Within DFT (PBE), a (11-20)-oriented surface of In3AsSb2 [P3m1] (film 9.0 angstroms in thickness) is found to have an ionization energy of 4.56 eV.
Hf2Zr4CN5 [C2/m] was studied in DFT (LDA) (remark: doubtful: it includes the strain energy of another functional's geometry), where its formation energy equals -2.00 eV/atom.
Within DFT (LDA), a (110)-oriented surface of titanium niobium silicide (TiNbSi4) [F222] (film 6.3 angstroms in thickness) is found to have a density of states within about 0.2 eV of the Fermi level of 0.652 states/eV per atom.
The neutral Li_i defect in gallium arsenide (GaAs) (32-atom supercell, Ga-rich conditions) was studied in DFT (PBE) (remark: doubtful), where its formation energy equals 0.22 eV.
A sheet of GeSi3H (with Cl for the outermost H) was studied in DFT (PBE), where its ionization energy equals 5.77 eV.
cesium rubidium calcium arsenide (Cs3Rb2Ca2As3) [Imm2] was studied in PET-MAD-S 1.6+D3(BJ) (machine-learned potential), where its transverse speed of sound in a polycrystal equals 1.824 km/s and its elastic Debye temperature equals 180.5 K.
Experiment gives CrVO4 (Cmcm) an ordered moment of 2.1 μB (powder, for Cr, 4.2 K, low-resolution neutron diffraction). Within PBE0, orthorhombic CrVO4 [Cmcm] is found to have a calculated gap between filled and empty levels of 3.876 eV and a largest spin moment on one atom of 2.880 μB.
Within BLYP, a (010)-oriented surface of nickel silicide (NiSi) [Pmmn] (film 8.1 angstroms in thickness) is found to have a density of states within about 0.2 eV of the Fermi level of 0.330 states/eV per atom.
Within MEAM (force field), the (11-20) surface of MnFeNi [P3m1] (6.1 Å film) is found to have a surface energy of 1.94 J/m2.
When ZrO2 (tetragonal, P42/nmc) is measured, the mean surface energy is 0.9 J/m² (nanostructure, surface enthalpy, nanocrystalline samples, area from XRD crystallite size, oxide melt solution calorimetry). Within DFT (r2SCAN), a (100)-oriented surface of t-ZrO2 (film 7.2 angstroms in thickness) is found to have a surface energy of 1.20 J/m2.
Within GFN1-xTB (tight binding), As substituting for Si (next to 3 C) in Si3C [R3m] (1 in 21) is found to have a density of states within about 0.4 eV of the Fermi level of 0.201 states/eV per atom.
Ti2PtNiSi2 [P21/m] was studied in MACE-MPA-0 (machine-learned potential), where its volume equals 14.2 Å³/atom.
Au4As5P [Cm] was studied in PET-OMat-S (machine-learned potential), where its bulk modulus equals 64 GPa.
When CrB (I41/amd) is measured, a = 2.94, c = 15.72 Å (MoB type (low-temperature modification)) and the density is 6200 kg/m³, or 6.2 g/cm³ (tetragonal). Within DFT (PBEsol), tetragonal CrB [I4_1/amd] is found to have a lattice constant a of 2.893 Å, a lattice constant c of 15.54 Å, a density of 6.417 g/cm³, a mean distance to the nearest neighbour of 1.953 Å and a shortest distance between two atoms of 1.769 Å.
A (10-10)-oriented surface of 1T-NiTe2 [P-3m1] (film 16.6 angstroms in thickness) was studied in DFT (PBE), where its density of states within about 0.2 eV of the Fermi level equals 0.557 states/eV per atom.
The Zn_Al defect (next to 4 P) in In5Al2P6As [Imm2] (on 1 of 4 sublattice sites) was studied in DFT (PBE), where its substitution energy equals 1.33 eV.